{"compound": "Si3H", "system": "sheet, with F for the outermost H", "method": "WC", "electron affinity [eV]": 5.80}
{"compound": "ordered W0.5Mo0.5O3", "space_group": "Pmc2_1, No. 26", "system": "sheet, 2L", "method": "HSE06@PBE", "remark": "doubtful", "electron affinity [eV]": 7.73}
{"compound": "ordered Hf0.5Ti0.5S2", "system": "sheet", "method": "DFT (PBE)", "electron affinity [eV]": 5.64}
{"compound": "ordered In0.5Ga0.5S", "space_group": "R3m, No. 160", "system": "sheet, 3L", "method": "HSE06@PBE", "remark": "doubtful", "electron affinity [eV]": 4.92}
{"compound": "α-GeTe", "space_group": "R3m", "system": "(11-20) surface, 6.3 Å film", "method": "DFT (PBE)", "electron affinity [eV]": 4.31, "experiment": "GeTe (R3m): electron affinity 4.2 eV (2e+20 carriers per cm³, from Al-Al2O3-GeTe junction, tunnelling)"}
{"compound": "O2 Pb1 Sn1", "space_group": "P2_1/m, No. 11", "system": "sheet, 2L", "method": "HSE06@PBE", "electron affinity [eV]": 2.74}
{"compound": "K3 P1 (0001) surface", "space_group": "P6_3/mmc, No. 194", "system": "20.3 Å slab", "method": "HSE06@PBE", "electron affinity [eV]": 1.76}
{"compound": "2H-MoTe2", "space_group": "P63/mmc", "system": "sheet, 2 layers", "method": "DFT-LDA", "electron affinity [eV]": 4.14, "experiment": "MoTe2 (P63/mmc): electron affinity 4.14 eV (film, 5.6 nm, UPS valence edge combined with the Tauc gap)"}